First-principles data

YGe2TaO8 (space group I-4)
functional: B3LYP
theoretical minimum direct energy gap: 5.516 eV

indium (In) (space group I4/mmm), +1% strain applied along the [001] axis
functional: PBEsol+D3(BJ)
mean atomic volume: 24.3 A^3/atom
lab value: unstrained In (I4/mmm): volume 26.14 Å³/atom (diffraction)

AlB2-type scandium diboride (space group P6/mmm)
functional: TM
electronic DOS in a window of about ±0.2 eV centered on the Fermi energy: 0.301 states/eV per atom
mean magnitude of the group velocity on the Fermi surface: 6.178 10⁵ m/s

Al4NAs2P (space group I-4)
functional: AFQMC
atomization energy per atom: 4.324 eV/atom

magnesium orthotitanate (Mg2TiO4) (space group Pbam)
functional: PBEsol
theoretical band-gap energy: 2.56 eV

Nb4VCrMn6 (space group I4/mmm)
functional: WC
remark: doubtful: it includes the strain energy of another functional's geometry
mixing energy relative to Nb2VMn3 and Nb2CrMn3 in the P4/mmm structure: -1.597 meV atom⁻¹

Pt4NiAu (space group P4/mmm)
functional: r2SCAN
remark: doubtful
bulk modulus B0: 234 GPa

wolframite indium niobate
functional: r2SCAN
lowest optical-branch frequency at the BZ center (negative for an imaginary mode): 119.1 1/cm

6H-silicon carbide (space group P6_3mc)
functional: r2SCAN
mean atomic volume: 10.3 A^3/atom
lab value: volume 10.36 Å³/atom (6-layer polytype, diffraction)

MnRuNiAl (space group F-43m)
functional: AM05
heat of formation: -0.31 eV/atom

SrCuGe (space group P6_3/mmc)
functional: r2SCAN
ρλ product along [001]: 104.8 10⁻¹⁶ Ω m²

CaRh2Zn2B (space group P4/mmm)
functional: PBEsol
electronic DOS in a window of about ±0.2 eV centered on the Fermi energy: 0.365 states/eV per atom
VRH shear modulus G: 69.77 GPa
Young's modulus (Voigt–Reuss–Hill average): 176.8 GPa
second-order elastic constant C11: 310.2 GPa
second-order elastic constant C12: 70.43 GPa
second-order elastic constant C13: 55.74 GPa

Cd5ZnSe4Te2 (space group Cm)
functional: PET-MAD-S 1.6+D3(BJ) (machine-learned potential)
VRH shear modulus G: 15.20 GPa
Young's modulus (Voigt–Reuss–Hill average): 41.21 GPa
Voigt-Reuss-Hill Poisson ratio ν_VRH: 0.355
speed of sound (longitudinal, polycrystalline): 3.455 km s⁻¹
transverse acoustic velocity vT in polycrystalline form: 1.638 km s⁻¹
Debye temperature derived from elastic moduli: 178.0 K

AgZn3InS5 (space group P1), at 3 GPa
functional: PBEsol
remark: doubtful
static relative permittivity: 9.2

orthorhombic tungsten phosphide, (001) in-plane biaxial strain of +3%
functional: r2SCAN
electronic DOS in a window of about ±0.2 eV centered on the Fermi energy: 0.431 states/eV per atom
E_strain: 24.35 meV atom⁻¹
average in-plane stress (tensile positive): 8.349 GPa

PbB2SiO6 (space group R-3)
functional: MACE-MPA-0 (machine-learned potential)
lowest optical-branch frequency at the BZ center (negative for an imaginary mode): 83.22 1/cm